| Formula | Space group | System | Theory | Remark | Volume [Å³ per atom] | lab value |
|---|---|---|---|---|---|---|
| GaSCl | Amm2 | - | HSE06+D3 | - | 28 | - |
| RbCrSe2 | R-3m, no. 166 | - | DFT-PBEsol | - | 24 | - |
| ZrSn3O8 | Cm, no. 8 | - | MACE-MPA-0 (machine-learned potential) | - | 15 | - |
| Nb2Rh2InSb | I-42d, no. 122 | - | PET-OMAD-S (machine-learned potential) | - | 19 | - |
| Cs2AuIrCl6 | Fm-3m | - | DFT-PBEsol | - | 25 | - |
| SrMg5P4 | P-3m1, no. 164 | - | DFT-PBEsol | - | 21 | - |
| UO2Br | Cmcm, no. 63 | - | vdW-DF2 | - | 22 | volume = 20.63 Å³/atom (diffraction) |
| Ti3Sn | Pm-3m, no. 221 | biaxially strained by -2.4% in the (110) plane | DFT-r2SCAN | - | 17 | - |
| Ta2MnCuPt12 | I4/mmm | - | DFT-PBEsol | - | 15 | - |
| Mg2CdZnS4 | Cm | Cm order | DFT-r2SCAN | - | 22 | - |
| Cs2TlPO4 | Imm2, no. 44 | - | DFT-r2SCAN | - | 21 | - |
| K2SI3Br3 | Fmm2, no. 42 | biaxially strained by +0.8% in the (001) plane | DFT-r2SCAN | - | 35 | - |
| LiAsO2 | P4/nmm, no. 129 | - | MACE-MPA-0+D3(BJ) (machine-learned potential) | - | 11 | - |
| S | C2/c, no. 15 | under an applied pressure of 8 GPa | PET-OMAD-S+D3(BJ) (machine-learned potential) | - | 17 | S (Fddd) at ambient pressure: volume = 25.32 Å³/atom (diffraction) |
| CeGd2In3 | P4/mmm, no. 123 | - | DFT-PBEsol | - | 26 | - |
| C2H2Cl4 | P2_1/c, no. 14 | under an applied pressure of 0.5 GPa | rVV10 | - | 17 | - |
| VRu2TiN4 | P3m1, no. 156 | - | DFT-r2SCAN | - | 10 | - |
| Ni8CuAu3 | P-6m2, no. 187 | - | DFT-PBEsol | - | 12 | - |
| Ca4Ga6O12S | I-43m, no. 217 | - | SevenNet-l3i5+D3(BJ) (machine-learned potential) | - | 17 | - |
| SrTaBr7 | P2_1/m, no. 11 | - | PET-MAD-S 1.6 (machine-learned potential) | - | 41 | - |
| 6R-TaS2 | - | [1-100] axis strained uniaxially by -2.4% | r²SCAN+D3(BJ) | - | 19 | unstrained TaS2 (Fmm2): volume = 35.06 Å³/atom (diffraction) |
| CaAgAs | I4_1md, no. 109 | - | MS-PBEl | - | 24 | CaAgAs (P-62m): volume = 21.32 Å³/atom (diffraction) |
| Ca4Co3Ir3Pb2 | R-3m, no. 166 | biaxially strained by +2% in the (0001) plane | SevenNet-0 (machine-learned potential) | - | 20 | - |
| Cd2BiSbO6 | R-3, no. 148 | - | DFT-HSE06 | - | 14 | - |
| stillwellite-type CaBPO5 | - | - | DFT-r2SCAN | - | 11 | volume = 10.65 Å³/atom (diffraction) |
| HfRh4In2Si | P4/mmm, no. 123 | - | DFT-PBEsol | - | 15 | - |
| NiAs-type AlAs | - | [0001] axis strained uniaxially by -2% | OFR2 | - | 18 | unstrained AlAs (F-43m): volume = 22.67 Å³/atom (diffraction) |
| Cd2Hg2STe3 | R3m, no. 160 | - | SevenNet-l3i5 (machine-learned potential) | - | 34 | - |
| W2MoSi2 | P4/mbm, no. 127 | - | DFT (LDA) | - | 14 | - |
| Cu4CoSi2S7 | C2, no. 5 | - | DFT-HSE06 | not the ground state | 18 | - |
| CuO | C2/m, no. 12 | - | MACE-MPA-0 (machine-learned potential) | - | 11 | CuO (C2/c): volume = 10.13 Å³/atom (diffraction) |
| HfSi3S8 | C2/m, no. 12 | - | DFT-r2SCAN | - | 18 | - |